DFT results

Task: estimate the PET-OMat-S (machine-learned potential) result for NiAs-type IrSn.
Answer: volume 19.9 Å³ per atom
Experiment gives IrSn (P63/mmc) a volume of 19.05 Å³/atom (diffraction).

Q: What does Stillinger-Weber (force field) give for ZnHgS2 (space group P-4m2)?
A: The volume is 22.3 Å³ per atom.

Q: What does EAM (force field) give for B2 CoAl (biaxial ε∥ = -1.6%, (001) plane)?
A: The volume is 13.6 Å³ per atom.

Task: estimate the rev-vdW-DF2 result for K2PdF4 (space group P4/mmm).
Answer: volume 18.5 Å³ per atom

Task: estimate the DFT-PBEsol result for LiYTe2 (space group R-3m).
Answer: volume 27.5 Å³ per atom

Task: estimate the MACE-MPA-0 (machine-learned potential) result for Nb3Sb (space group Pm-3n) (at 3 GPa).
Answer: volume 18.5 Å³ per atom
As measured, Nb3Sb (Pm-3n) at ambient pressure has a volume of 18.19 Å³/atom (diffraction).

Q: What does PW91 give for hcp Mg (space group P6_3/mmc)?
A: The volume is 22.9 Å³ per atom.
When it is measured, the volume is 23.24 Å³/atom (diffraction).

Task: estimate the DFT-PBEsol result for zinc-blende ZnSe (space group F-43m) (at p = 4 GPa).
Answer: volume 21.1 Å³ per atom
In experiments on ZnSe (F-43m) at ambient pressure, the volume is 22.76 Å³/atom (diffraction).

Q: What does revPBE give for Zr4CN3 (space group Pm-3m)?
A: The volume is 12.4 Å³ per atom.

Q: What does DFT-PBEsol give for rock-salt CsF (space group Fm-3m)?
A: The volume is 26.4 Å³ per atom.
As measured, it has a volume of 27.11 Å³/atom (diffraction).

Q: What does DFT-PBE give for B1 ScAs?
A: The volume is 20.7 Å³ per atom.
In the lab, ScAs (Fm-3m) shows a volume of 20.39 Å³/atom (diffraction).

Task: estimate the rigid-ion Morse (force field) result for rutile SnO2 (space group P42/mnm) (+1% uniaxial strain along [001]).
Answer: volume 12.0 Å³ per atom
As measured, unstrained SnO2 (P42/mnm) has a volume of 11.92 Å³/atom (diffraction).